DFT results

crystal, space group, system, experiment, theory, result
tetragonal Na₂MgSnTe₄, "I4̄2m, #121", -, -, r2SCAN+rVV10, formation energy from the elements -0.76 eV atom⁻¹
α-MnMoO₄, "C2/m, #12", -, -, "r2SCAN+U+rVV10, without spin-orbit coupling, averaged at 300 K, over all directions", average hole effective mass 4.40 m_0
rhombohedral Mo₇Cr(112̄3) surface, "R3̄m, #166", -, -, DFT-r2SCAN, vacuum work function 4.09 eV
orthorhombic Mn₅Fe₅Si₆, "Amm2, #38", spin-restricted, -, DFT-r2SCAN, volume 10.7 A^3/atom
rhombohedral B₆O, "R3̄m, #166", -, "bulk modulus 243 GPa (polycrystal, 99% dense, pulse-echo ultrasound)", r2SCAN+rVV10, bulk modulus 238 GPa
monoclinic BiSc₆Se₃, "P2₁/m, #11", -, -, DFT-r2SCAN, minimum site-exchange energy of two unlike atoms 2.68 eV
tetragonal SmZn₁₂(101) surface, "I4/mmm, #139", -, -, DFT-r2SCAN, adsorption energy of the undissociated H₂ molecule with the r²SCAN meta-GGA -0.23 eV
monoclinic Ge₃Se₂S, "C2/m, #12", -, -, DFT-r2SCAN, volume 21.4 A^3/atom
monoclinic TeSe₄, "Cc, #9", -, "Te0.2Se0.8 (alloy, P3121): band gap 1.53 eV (film, transmittance and reflectance)", DFT-HSE06, calculated minimum direct band gap 1.31 eV; calculated energy gap including spin-orbit interaction 1.11 eV
orthorhombic ScWSi, "Pnma, #62", -, -, DFT-r2SCAN, volumetric mass density 8.45 g/cm³; E_hull (compound itself excluded from the hull) 6 meV/atom; cohesive energy of the solid 6.13 eV atom⁻¹; density of states at the Fermi level 0.41 per eV per atom
cubic Sr₄Ta₆O₁₉, "I23, #197", -, -, r2SCAN+rVV10, volume 14.3 A^3/atom
monoclinic LaBi₅O₉, "Cm, #8", -, -, r2SCAN+rVV10, formation energy from the elements -1.70 eV atom⁻¹
rhombohedral Mg₁₈Zn₈WO₂₇, "R3̄m, #166", -, -, DFT-r2SCAN, shear modulus G 94 GPa; elastic modulus 238 GPa
orthorhombic Ba₂TmGaSe₅, "Cmc2₁, #36", -, -, r2SCAN+rVV10, volume 28.7 A^3/atom
monoclinic NbSi₁₅B₈P₈, "C2, #5", -, -, r2SCANh, formation energy from the elements -0.14 eV atom⁻¹
cubic Fe₂VAl, "Fm3̄m, #225", -, -, r2SCAN+rVV10, net magnetization 0.00 μ_B/atom
tetragonal Pd₂Bi, "I4/mmm, #139", -, -, DFT-r2SCAN, shear modulus G 21 GPa; elastic modulus 60 GPa
cubic PbHfO₃(100) surface, -, -, -, DFT-r2SCAN, E_surf 0.81 J m-2
tetragonal Cr₃B₂, "P4/mbm, #127", spin-restricted, Cr3B2 (phase not stated): density 6.14 g/cm³ (288 K), DFT-r2SCAN, volumetric mass density 6.71 g/cm³; cohesive energy of the solid 4.87 eV atom⁻¹; density of states at the Fermi level 0.719 per eV per atom
cubic pyrochlore Cd₂Nb₂O₇, -, "neutral oxygen vacancy defect (Vac_O), O-rich chemical potentials", -, DFT-r2SCAN, defect formation enthalpy ΔH_f 3.99 eV
monoclinic SrPbO₂, "P2₁/m, #11", -, -, r2SCAN+rVV10, formation energy from the elements -2.10 eV atom⁻¹
tetragonal Sr₅Ge₃, "I4/mcm, #140", -, -, r2SCAN+rVV10, formation energy from the elements -0.68 eV atom⁻¹
orthorhombic ScGa₂, "Imma, #74", -, volume 18.06 Å³/atom (diffraction), DFT-r2SCAN, volume 17.7 A^3/atom
Ag2BeGeS4, I-4, -, -, r2SCAN+rVV10, volumetric mass density 4.53 g/cm³; E_hull (compound itself excluded from the hull) -2 meV/atom; cohesive energy of the solid 3.86 eV atom⁻¹